SrSnN (P4/nmm) was studied in HSE06, where its volume per atom equals 21.0 Å³/atom.

Within r²SCAN, Mn2InSn (P4/mmm, tetragonal) (remark: not the ground state; doubtful) is found to have a volume per atom of 19.3 Å³/atom.

1T-TiTe2 (P-3m1, trigonal) ([1-100] axis strained uniaxially by +1.5%) was studied in LDA, where its volume per atom equals 25.5 Å³/atom. As measured, unstrained TiTe2 (P-3m1) has a volume of 26.76 Å³/atom (diffraction).

SrCoO6I (P312, trigonal) was studied in HSE06, where its volume per atom equals 13.1 Å³/atom.